EV93 predicts that LaO6TaZr (space group No. 102) has a directionally averaged hole effective mass (harmonic mean) of 4.190 m0.
DFT (PBEsol) predicts that CuNiTe (space group No. 216) has a DOS near EF (about ±0.2 eV) of 0.503 states/eV per atom and a Fermi velocity averaged over the Fermi surface of 6.115 10⁵ m/s.
PET-OMat-S (machine-learned potential) predicts that CCr (space group No. 225) (+1.6% isotropic strain within the (110) plane) has a lowest zone-center optical phonon frequency (negative if imaginary) of 349.1 1/cm.
HISS gives In2ZrF6 (space group C2/m) (+2% uniaxial strain along [100]) a calculated band gap of 3.6 eV.
DFT-LDA gives IMgSSbSe (space group No. 12) an electron band mass of 0.29 m0.
DFT (PBEsol) predicts that In2S3 (space group No. 167) (-0.5% isotropic strain within the (10-10) plane) has a calculated band gap of 0.5 eV. In the lab, unstrained In2S3 (beta, tetragonal, I41/amd) shows a band gap of 2.0 eV (single crystal, optical absorption).
SOGGA11 predicts that HgRb2Se2 (space group No. 139) has an electron band mass of 0.59 m0.
PET-OMat-S (machine-learned potential) gives AuBa4Mg2PdSn4 (space group No. 44) a GH of 14.50 GPa, a VRH-averaged elastic modulus E of 37.82 GPa, a polycrystalline Poisson's ratio ν (Hill average) of 0.304, a longitudinal sound speed in the polycrystalline material of 3.024 km s⁻¹, a transverse wave speed cT in a polycrystalline solid of 1.605 km s⁻¹ and a ΘD (elastic) of 165.1 K.
DFT (PBEsol) gives CdIn4SSb4 (space group No. 160) a mean atomic volume of 33 Å^3/atom.
HSE06 hybrid DFT gives Ba2H7Mn (space group No. 8) (remark: doubtful) a directionally averaged hole effective mass (harmonic mean) of 7.418 m0.
PET-OMAD-S (machine-learned potential) gives half-Heusler MgCuSb (space group F-43m) a mean atomic volume of 19 Å^3/atom. As measured, it has a volume of 19.55 Å³/atom (diffraction).
DD-r2SCANH gives CdMg2O6Zn3 (space group No. 156) a calculated band gap of 4.0 eV.
DFT (PBEsol) predicts that ordered Mg0.25Hg0.125Zn0.625Te (space group No. 156) has a lowest zone-center optical phonon frequency (negative if imaginary) of 13.93 1/cm.
HISS predicts that CsI3 (space group No. 166) has a calculated band gap of 3.0 eV. As measured, CsI3 (Pnma) has a band gap of 1.79 eV (single crystal).
DFT (PBEsol) gives ordered CaS0.2Se0.8 (space group No. 71) a lowest zone-center optical phonon frequency (negative if imaginary) of 78.66 1/cm, an average high-frequency dielectric constant of 5.718, an isotropic average of the lattice thermal conductivity tensor at 300 K of 9.582 W/mK, a direction-averaged lattice contribution to the thermal conductivity at 300 K with every element isotopically pure of 10.05 W/mK and an isotropically averaged refractive index n(λ → ∞) of 2.391.
DFT-LDA predicts that CrFe2NSc (space group No. 123) has a magnetic moment of 0.0 μB per atom.
r2SCAN meta-GGA gives In2Ni2Te (space group No. 187) a ΔHf of 0.0 eV/atom.
DFT (PBEsol) predicts that Be2N2Sr (space group No. 140) (remark: doubtful: two programs disagree under PBEsol) has a linear thermal expansivity normal to the c-axis at 300 K of 1.411 10⁻⁶/K.
DFT-LDA gives BeS4Zn3 (space group No. 215) (-0.8% [001] uniaxial strain) a strain energy per atom of 0.252 meV per atom and a stress along the uniaxial loading direction (positive for tension) of -0.583 GPa.
DFT (PBEsol) predicts that Br3Mg3P (space group No. 6) has a mean atomic volume of 29 Å^3/atom.
DFT (PBEsol) gives AuBa2P (space group No. 225) (-0.75% isotropic strain within the (111) plane) (remark: without LO-TO splitting) a top zone-centre optical mode of 152 1/cm.
SevenNet-0 (machine-learned potential) predicts that IrMgNbZn (space group No. 216) has a compression modulus of 148 GPa.
DFT (PBEsol) gives CaMgCu (space group P4/nmm) a compression modulus of 42 GPa.
r2SCAN meta-GGA gives HfIn (space group P4/nmm) a DOS near EF (about ±0.2 eV) of 0.640 states/eV per atom, a Fermi velocity averaged over the Fermi surface of 4.410 10⁵ m/s, an orientationally averaged unscreened plasma frequency of 4.808 eV, a basal-plane Drude plasma energy ħω_p of 5.330 eV, an orientation-averaged ρλ product of 13.21 10⁻¹⁶ Ω m² and a basal-plane resistivity scaling figure of merit (ρ0λ) of 10.68 10⁻¹⁶ Ω m².